Computed values

| crystal | space group | theory | remark | formation enthalpy [eV/atom] | experiment |
|---|---|---|---|---|---|
| PbGeO2 | Cmc21 | GGA-PBEsol | - | -1.05 | - |
| Mg3Au | P6_3/mmc | GGA-PBE | - | -0.37 | - |
| ordered Zr0.5Ti0.5O2 | C2 | SevenNet-0 (machine-learned potential) | - | -3.06 | Zr0.5Ti0.5O2 (orthorhombic alpha-PbO2 type, disordered, Pbcn): formation enthalpy = -3.481 eV/atom (powder, 298 K, oxide-melt solution calorimetry with tabulated oxide enthalpies) |
| ordered Sn0.25Si0.75O2 | P3m1 | WC | doubtful: it includes the strain energy of another functional's geometry | -2.34 | - |
| InBN2 | P-6m2 | PET-OMAD-S (machine-learned potential) | - | 0.92 | - |
| Pb4C3Ge | Cm | optB88-vdW | - | 0.78 | - |
| Hf3Nb2Se10 | I4/mmm | SCAN | - | -0.74 | - |
| CaCdBe6S8 | P-42m | r2SCAN meta-GGA | - | -1.11 | - |
| VTi2S2Se4 | C2/m | PBE+D3(BJ) | - | -1.05 | - |
| ordered SnS0.25Te0.75 | Pm | revTPSS | doubtful: it includes the strain energy of another functional's geometry | -0.34 | - |
| ordered Nb0.5Ta0.5W | P4mm | r2SCAN meta-GGA | doubtful: it includes the strain energy of another functional's geometry | -0.05 | - |
| CdSn5O6 | P4mm | AM05 | doubtful: it includes the strain energy of another functional's geometry | -1.14 | - |
| MgZnAl4O8 | Cm | GGA-PBE | - | -2.66 | - |
| Y2ScTaO7 | Cmmm | MACE-MPA-0 (machine-learned potential) | - | -3.39 | - |
| MgSn3O4 | P4mm | MACE-MPA-0+D3(BJ) (machine-learned potential) | - | -1.72 | - |
| TiW2MoS8 | P3m1 | r²SCAN+rVV10 | doubtful: it includes the strain energy of another functional's geometry | -1.09 | - |
| TaReS2Se2 | P3m1 | DFT-LDA | doubtful: it includes the strain energy of another functional's geometry | -0.68 | - |
| Ta3Al2C3Si2 | R3m | PET-OMAD-S (machine-learned potential) | - | -0.35 | - |
| Ba2InVO6 | P-3m1 | PBE+U | - | -2.67 | - |
| MgCd3Cu2O6 | P3m1 | revTPSS | doubtful: it includes the strain energy of another functional's geometry | -0.99 | - |
| HfSnO4 | Pmmm | DFT-LDA | doubtful: it includes the strain energy of another functional's geometry | -2.94 | - |
| NaAu3Se2 | P-3m1 | GGA-PBE | - | -0.31 | - |
| InGaAl8P10 | Cm | PBE+D3(BJ) | doubtful: it includes the strain energy of another functional's geometry | -0.54 | - |
| Ga6O | R-3m | r2SCAN meta-GGA | - | -0.38 | - |